Calculated properties

At the r2SCAN+SOC level, dicopper tin trisulfide [#44] (at 6 GPa) shows a density of states within about 0.2 eV of the Fermi energy of 0.028 states/eV per atom.

At the GFN1-xTB (tight binding) level, Ge4SiC3 [#156] shows a density of states within about 0.2 eV of the Fermi energy of 0.215 states/eV per atom.

At the r²SCAN level, NbPd2 [Immm] shows a density of states within about 0.2 eV of the Fermi energy of 0.589 states/eV per atom, a Fermi-surface average of v_F of 5.710 10⁵ m/s, a direction-averaged Drude plasma frequency of 5.996 eV and an orientation-averaged ρλ product of 8.499 10⁻¹⁶ Ω m².

According to BEEF-vdW, InCaSr2N3 [#123] has a density of states within about 0.2 eV of the Fermi energy of 0.270 states/eV per atom.

At the LDA level, Zn2C [P63/mmc] shows a density of states within about 0.2 eV of the Fermi energy of 0.343 states/eV per atom.

At the WC level, RuScLa [#129] shows a density of states within about 0.2 eV of the Fermi energy of 0.783 states/eV per atom.

At the rVV10 level, HfSn2Se6 [R-3] (+3.6% uniaxial strain along [11-20], other dimensions held) shows a density of states within about 0.2 eV of the Fermi energy of 0.347 states/eV per atom, an E_strain of 8.525 meV atom⁻¹ and a uniaxial stress σ (positive in tension) of 2.684 GPa.

According to HSE06, PtHf [#129] has a density of states within about 0.2 eV of the Fermi energy of 0.593 states/eV per atom and a Fermi-surface average of v_F of 4.895 10⁵ m/s.

At the r²SCAN level, YLaS2 [#160] shows a density of states within about 0.2 eV of the Fermi energy of 0.248 states/eV per atom, a Fermi-surface average of v_F of 3.769 10⁵ m/s, a direction-averaged Drude plasma frequency of 2.261 eV, a basal-plane Drude plasma energy ħω_p of 2.473 eV, a Drude ħω_p (c-axis component) of 1.763 eV and an orientation-averaged ρλ product of 44.28 10⁻¹⁶ Ω m².

According to PBEsol+SOC, LuRuIrGa2 [I-4m2] has a density of states within about 0.2 eV of the Fermi energy of 0.370 states/eV per atom.

At the LDA level, SnZnPb2Te4 [#166] shows a density of states within about 0.2 eV of the Fermi energy of 0.113 states/eV per atom, a shear modulus (VRH average) of 15.16 GPa, a VRH-averaged elastic modulus E of 41.45 GPa, an elastic tensor component C11 of 67.08 GPa, an elastic tensor component C12 of 46.26 GPa and an elastic tensor component C13 of 41.88 GPa.

At the r²SCAN level, Ti2TaGe3 [Pmmm] shows a density of states within about 0.2 eV of the Fermi energy of 0.649 states/eV per atom and an orientation-averaged ρλ product of 9.454 10⁻¹⁶ Ω m².

At the WC level, LuGeBi [Cmcm] shows a density of states within about 0.2 eV of the Fermi energy of 0.388 states/eV per atom.

According to SG4, ditantalum carbide [#162] has a density of states within about 0.2 eV of the Fermi energy of 0.355 states/eV per atom.

According to HSEsol+SOC, Al2CuPt3 [#123] (on the lattice of Rh3CuAl2) has a density of states within about 0.2 eV of the Fermi energy of 0.256 states/eV per atom.

At the WC level, Fe4RuHf [#216] shows a density of states within about 0.2 eV of the Fermi energy of 0.890 states/eV per atom, a spin polarization near the Fermi level of -21.63 % and a maximum site-projected spin moment of 2.389 Bohr magnetons.

At the r2SCAN+D3(BJ)-ATM+SOC level, La2Pd2GeAs [P-6m2] (at 1 GPa) shows a density of states within about 0.2 eV of the Fermi energy of 0.541 states/eV per atom.

According to LDA, InFe2Mn [#225] has a density of states within about 0.2 eV of the Fermi energy of 0.644 states/eV per atom, a Fermi-surface average of v_F of 1.644 10⁵ m/s, a spin polarization near the Fermi level of 76.51 % and a maximum site-projected spin moment of 2.508 Bohr magnetons.

At the r2SCAN-L level, Sc4PdNi2Cu [R-3m] (+3% shear strain between [0001] and [1-100]) shows a density of states within about 0.2 eV of the Fermi energy of 0.672 states/eV per atom.

At the AM05 level, SnInCu [#186] shows a density of states within about 0.2 eV of the Fermi energy of 0.421 states/eV per atom.

According to PBEsol, niobium mononitride [#8] (on the lattice of WN) has a density of states within about 0.2 eV of the Fermi energy of 0.292 states/eV per atom, a Fermi-surface average of v_F of 3.283 10⁵ m/s, a direction-averaged Drude plasma frequency of 2.845 eV and an orientation-averaged ρλ product of 24.25 10⁻¹⁶ Ω m². When NbN (Fm-3m) is measured, the plasma energy is 7.17 eV (film, 295 K, Drude-Lorentz fit to published optical spectra).

At the PBEsol level, B3AlNSb3 [#160] shows a density of states within about 0.2 eV of the Fermi energy of 0.305 states/eV per atom.

According to PBEsol, Al4Pd2SrBa [#38] has a density of states within about 0.2 eV of the Fermi energy of 0.455 states/eV per atom, a shear modulus (VRH average) of 31.22 GPa, a VRH-averaged elastic modulus E of 78.78 GPa, a Poisson's ratio (Hill) of 0.262, a v_L (polycrystal) of 4.412 km/s and a S-wave velocity of the polycrystalline material of 2.506 km/s.

At the HSE06 level, zinc-blende nickel mononitride (on the lattice of MnN) shows a density of states within about 0.2 eV of the Fermi energy of 0.598 states/eV per atom and a maximum site-projected spin moment of 0.001 Bohr magnetons.

At the r²SCAN level, ZnHf [#123] (on the lattice of TiZn) shows a density of states within about 0.2 eV of the Fermi energy of 0.624 states/eV per atom, a Fermi-surface average of v_F of 5.382 10⁵ m/s, a direction-averaged Drude plasma frequency of 6.168 eV, a basal-plane Drude plasma energy ħω_p of 6.646 eV, a Drude ħω_p (c-axis component) of 5.079 eV and an orientation-averaged ρλ product of 8.237 10⁻¹⁶ Ω m².

At the MS2 level, W2Nb [Cmcm] (+1.2% biaxial strain in the (100) plane) shows a density of states within about 0.2 eV of the Fermi energy of 0.432 states/eV per atom.

According to LAK, LaAgCuGa3 [P-6m2] has a density of states within about 0.2 eV of the Fermi energy of 0.275 states/eV per atom.

At the HSE06 level, HfY2As3 [#164] shows a density of states within about 0.2 eV of the Fermi energy of 0.234 states/eV per atom, a shear modulus (VRH average) of 66.18 GPa, a VRH-averaged elastic modulus E of 161.9 GPa, an elastic tensor component C11 of 180.6 GPa, an elastic tensor component C12 of 47.37 GPa and an elastic tensor component C13 of 64.25 GPa.

According to LDA, Sc2SbBi [#194] has a density of states within about 0.2 eV of the Fermi energy of 0.235 states/eV per atom.

According to HSE06, AuY [#63] has a density of states within about 0.2 eV of the Fermi energy of 0.640 states/eV per atom and a Fermi-surface average of v_F of 4.067 10⁵ m/s.

At the LDA level, ScGeSbTe4 [#160] shows a density of states within about 0.2 eV of the Fermi energy of 0.125 states/eV per atom.

At the TASK level, AlPd2Mg2 [#71] shows a density of states within about 0.2 eV of the Fermi energy of 0.332 states/eV per atom.